We ran rVV10 on Nowotny chimney-ladder Mn15Si26 and found that its formation energy is -0.30 eV/atom.

We ran vdW-DF3-opt2 on β-GaS [P63/mmc] and found that its formation energy is -0.68 eV/atom. Experiment gives it a formation enthalpy of -209.2 kJ/mol (298.15 K).

We ran HSE06, corrected for spin-orbit coupling on cubic TmPt2 [No. 227] and found that its formation energy is -1.19 eV/atom.

We ran vdW-DF2 on In(OH)3 [R-3] and found that its formation energy is -1.27 eV/atom. As measured, In(OH)3 (Im-3) has a formation enthalpy of -895 kJ/mol, or -1.33 eV/atom (298 K).

We ran RPBE on monoclinic In4(P2S6)3 [No. 14] (remark: it relaxed far from the starting structure) and found that its formation energy is -0.33 eV/atom.

We ran rVV10 on tetragonal Cr5Ge3 [No. 140] and found that its formation energy is 0.11 eV/atom.

We ran MACE-MPA-0 (a learned potential that was trained on PBE), at its own relaxed structure and not DFT's on Cu3Au-type PdCu3 and found that its formation energy is -0.11 eV/atom.

When defect chalcopyrite HgGa2S4 [No. 82] is calculated with DFT (r2SCAN), the formation energy is -0.68 eV/atom.

When SrIn2As2 [P63/mmc] is calculated with HSE06+D3, the formation energy is -0.74 eV/atom.

When argyrodite Ag8GeS6 is calculated with BEEF-vdW (remark: it relaxed far from the starting structure), the formation energy is -0.16 eV/atom. In experiments on Ag8GeS6 (Pna21), the formation enthalpy is -310 kJ/mol (298 K, EMF).

When zinc-blende BeTe is calculated with revPBE+D3, the formation energy is -0.24 eV/atom.

When monoclinic Bi2Hg3S2Cl8 [No. 12] is calculated with r2SCAN+D4, the formation energy is -0.93 eV/atom.

When cubic Laves phase LuAl2 [No. 227] is calculated with revPBE, the formation energy is -0.47 eV/atom.

When MoSi2-type Hf2Cu [I4/mmm] is calculated with PET-OMat (a learned potential that was trained on PBE), at its own relaxed structure and not DFT's, the formation energy is -0.16 eV/atom.

When wurtzite CdS [No. 186] is calculated with DFT (PBEsol), the formation energy is -0.64 eV/atom. Measurements on it find a formation enthalpy of -144 kJ/mol (298 K).

When rutile FeF2 is calculated with r2SCANh, the formation energy is -2.60 eV/atom. In the lab, FeF2 (P42/mnm) shows a formation enthalpy of -686 kJ/mol.

When La3CuGeSe7 [P63] is calculated with BLYP, the formation energy is -1.43 eV/atom.

When NaMnF3 [Pnma] is calculated with MS2, the formation energy is -2.57 eV/atom.

When cubic Laves phase HfZn2 is calculated with optB88-vdW, the formation energy is -0.20 eV/atom.

When cubic Nb3Au [No. 223] is calculated with rVV10, the formation energy is -0.07 eV/atom.

We ran optB86b-vdW on monoclinic Li2In2GeS6 [No. 9] and found that its formation energy is -0.81 eV/atom.

We ran HSE06+D3 on tetragonal LaAgSb2 [No. 129] and found that its formation energy is -0.94 eV/atom.

We ran DFT (r2SCAN) on tetragonal Pb2MnO4 [No. 114] and found that its formation energy is -1.61 eV/atom.

When olivine Cd2GeO4 is calculated with PBE0, the formation energy is -1.43 eV/atom.

When orthorhombic perovskite TbFeO3 is calculated with RPBE, the formation energy is -2.26 eV/atom. Experiment gives TbFeO3 (Pnma) a formation enthalpy of -1372 kJ/mol (298.15 K, solid-state electrochemical cells and DSC).

When CsCl-type YMg is calculated with r2SCAN+D3, the formation energy is -0.11 eV/atom. Experimentally, it has a formation enthalpy of -25.2 kJ/mol (powder).

When orthorhombic Cr7C3 [No. 62] is calculated with hybrid DFT (HSE06), the formation energy is 0.28 eV/atom. In the lab, it shows a formation enthalpy of -149.2 kJ/mol (298 K, adiabatic oxygen combustion calorimetry).

When GdScO3 [Pnma] is calculated with DFT (PBE), the formation energy is -3.49 eV/atom.

We ran optB88-vdW on orthorhombic KCN [No. 59] and found that its formation energy is -0.42 eV/atom. Measurements on KCN (Fm-3m) find a formation enthalpy of -113 kJ/mol (298 K).

We ran DFT (r2SCAN) on MnWO4 [P2/c] and found that its formation energy is -2.29 eV/atom. When it is measured, the formation enthalpy is -1305.4 kJ/mol (298 K).

We ran hybrid DFT (HSE06) on tetragonal LiLuF4 [No. 88] and found that its formation energy is -3.88 eV/atom.

We ran hybrid DFT (HSE06) on orthorhombic Mo2C and found that its formation energy is -0.13 eV/atom. As measured, Mo2C (Pbcn) has a formation enthalpy of -52.3 kJ/mol (orthorhombic, 298 K).